DFT results

Q: What does GGA-PBEsol give for the (10$\bar{1}$0) surface of trigonal indium aluminum nitride In$_5$AlN$_6$ (space group P31m) (5.2 Å film)?
A: The calculated min. direct gap is 0.324 eV.

Q: What does HSE06@PBE give for the (10-11) surface of ilmenite-type LiNbO3 (space group R-3) (8.7 Å film)?
A: The calculated min. direct gap is 5.601 eV.
Experimentally, bulk LiNbO3 (R3c) has a smallest direct gap of 3.8 eV (single crystal, optical absorption).

Q: What does HSE06@PBE give for a 2D slab of beta-GaSe (space group P6$_3$/mmc) (3 layers)?
A: The calculated min. direct gap is 2.144 eV.
Experimentally, bulk GaSe (P63/mmc) has a smallest direct gap of 1.97 eV (powder, diffuse reflectance).

Task: estimate the HSE06@PBE result for a 2D slab of CdI2-type MgI$_2$ (2 layers).
Answer: calculated min. direct gap 4.921 eV